Calculated properties

Q: What does MACE-MPA-0 (machine-learned potential) give for rhombohedral CdK2O6Se2 [R-3m]?
A: The volume is 17.2 Å³ per atom.
When CdK2O6Se2 (R-3m) is measured, the volume is 16.14 Å³/atom (298 K, diffraction).

Task: estimate the r2SCAN meta-GGA result for tetragonal Ca2HfO6Zr [P4/mmm] (remark: doubtful: it includes the strain energy of another functional's geometry).
Answer: energy of formation -3.52 eV per atom

Task: estimate the GGA-PBEsol result for LiZnPS4 [I-4] (-1.5% biaxial strain in the (001) plane).
Answer: lattice constant a 5.637 Å, lattice constant c 9.062 Å, density 2.670 g/cm³, mean distance to the nearest neighbour 2.139 Å, shortest distance from P to its first shell of neighbours 2.052 Å and longest distance from P to its first shell of neighbours 2.052 Å
Experiment gives unstrained LiZnPS4 (I-4) a = 5.738, c = 8.914 Å (diffraction).

Task: estimate the PET-OMat-S (machine-learned potential) result for orthorhombic Co2MoTa [Cmmm].
Answer: volume 13.5 Å³ per atom

Q: What does GGA-PBE give for monoclinic N7Nb5TaTi [Cm]?
A: The calculated band gap is 0.00 eV.

Task: estimate the GFN1-xTB (tight binding) result for bronze-phase O2Ti ((001) biaxial strain, ε = -0.8%).
Answer: volume 10.5 Å³ per atom
In experiments on unstrained O2Ti (P42/mnm), the volume is 10.39 Å³/atom (300 K, diffraction).

Task: estimate the optB88-vdW result for trigonal AsGe2SbTe5 [P3m1].
Answer: energy of formation -0.08 eV per atom

Task: estimate the GGA-PBE result for CsCl-type TaW.
Answer: volume 17.0 Å³ per atom

Task: estimate the vdW-DF2 result for CdI2-type I2Mg ((0001) plane strained biaxially by +2.4%, remaining dimensions unchanged).
Answer: lowest optical phonon at the zone centre (negative if imaginary) 61.47 cm⁻¹

Q: What does r2SCAN+rVV10 give for trigonal ordered GaTe0.5Se0.5 [P3m1]?
A: The hole mass (harmonic mean over directions) is 0.177 m_e.

Q: What does r2SCAN meta-GGA give for SbVC2 [P63mc]?
A: The lattice constant a is 3.333 Å, the lattice constant c is 11.56 Å, the density is 5.877 g/cm³ and the mean distance to the nearest neighbour is 2.036 Å.

Q: What does GFN1-xTB (tight binding) give for Pb3CdSeTe3 [Amm2] (+1.2% shear strain between [010] and [100])?
A: The energy relative to the unstrained cell is 0.169 meV/atom and the shear stress is 0.163 GPa.

Q: What does r2SCAN meta-GGA give for TaZn2 [Fd-3m]?
A: The calculated band gap is 0.00 eV.

Q: What does GGA-PBE give for rhombohedral AuBrIK [R3m] (under 1.5 GPa) (remark: doubtful: the gap is so narrow that the bands may be inverted)?
A: The hole mass (harmonic mean over directions) is 0.282 m_e.

Q: What does WC give for cubic O4SiTi [F-43m] (under 6 GPa)?
A: The volume is 19.6 Å³ per atom.

Q: What does GLLB-SC give for Ge5SiN8 [F-43m] (-3% biaxial strain in the (001) plane)?
A: The mean electron mass is 0.38 electron masses.

Task: estimate the GGA-PBE result for a sheet of GaTe (remark: without LO-TO splitting).
Answer: top optical phonon 270 cm⁻¹

Task: estimate the SevenNet-0 (machine-learned potential) result for Cu3CdNiSe4 [P-43m].
Answer: energy of formation -0.17 eV per atom

Task: estimate the HSE06 hybrid DFT result for an atomically thin sheet of Bi2GeTe4 (uniaxial ε = -1% along the shortest lattice translation).
Answer: calculated band gap 1.37 eV

Task: estimate the MACE-MPA-0 (machine-learned potential) result for MoPdGe [P-62m] (remark: doubtful: it relaxed to a cell whose proportions differ from the given one's by over 8%).
Answer: shear modulus (Hill average) 65.07 GPa, Young's modulus (Hill average) 176.2 GPa, elastic constant C11 290.2 GPa, elastic constant C12 152.6 GPa, elastic constant C13 183.1 GPa and elastic constant C33 207.8 GPa

Q: What does r2SCANh give for a sheet of AlCl3?
A: The electron affinity is 1.85 eV.

Task: estimate the MACE-MPA-0 (machine-learned potential) result for CdZn5O6 [P3m1].
Answer: bulk modulus 118 GPa

Task: estimate the GGA-PBEsol result for cubic La3Sn [Pm-3m].
Answer: density of states within about 0.2 eV of the Fermi level 1.342 states/eV per atom, mean Fermi velocity 3.294 10⁵ m/s, shear modulus (Hill average) 26.86 GPa, Young's modulus (Hill average) 68.11 GPa, elastic constant C11 73.57 GPa and elastic constant C12 36.58 GPa

Task: estimate the HSE06 hybrid DFT result for cubic Cl2Pb [Fm-3m] (+3% uniaxial deformation along [110], cell otherwise fixed).
Answer: calculated smallest direct gap 5.020 eV
In the lab, unstrained Cl2Pb (orthorhombic, Pnma) shows a band gap of 4.86 eV (5 K, from n=1 and n=2 excitons, assumed hydrogenic, exciton series).

Q: What does vdW-DF2 give for 1T-Te2Ti [P-3m1] ((0001) biaxial strain, ε = -2.4%)?
A: The density of states within about 0.2 eV of the Fermi level is 0.520 states/eV per atom, the mean Fermi velocity is 2.880 10⁵ m/s, the energy relative to the unstrained cell is 9.084 meV/atom and the mean in-plane stress, positive in tension is -1.933 GPa.

Task: estimate the LAK result for c-BN.
Answer: volume 6.0 Å³ per atom
As measured, it has a volume of 5.91 Å³/atom (diffraction).

Task: estimate the r2SCAN+rVV10 result for trigonal AlCu2O4Sc [P-3m1].
Answer: energy of formation -2.40 eV per atom

Task: estimate the GGA-PBE result for Cd5S3Se2 [Cm] (-1.5% biaxial strain in the (001) plane).
Answer: longest distance from Cd to its first shell of neighbours 2.673 Å and strain normal to the (001) plane 1.807 %

Q: What does r2SCAN meta-GGA give for β-Li2O4S [P2_1/c] (-3% axial strain in the [010] direction)?
A: The calculated band gap is 6.77 eV.

Q: What does GFN1-xTB (tight binding) give for rhombohedral Ga5In2P7 [R3m] (+3% axial strain in the [1-100] direction)?
A: The volume is 23.6 Å³ per atom.

Q: What does PET-MAD-S 1.6+D3(BJ) (machine-learned potential) give for cubic perovskite CaO3Sn (under 10 GPa)?
A: The volume is 12.2 Å³ per atom.
Experiment gives CaO3Sn (Pm-3m) at ambient pressure a volume of 10.97 Å³/atom (diffraction).

Task: estimate the PET-OMAD-S (machine-learned potential) result for orthorhombic HfN3Zr2 [Cmcm].
Answer: lowest optical phonon at the zone centre (negative if imaginary) 129.7 cm⁻¹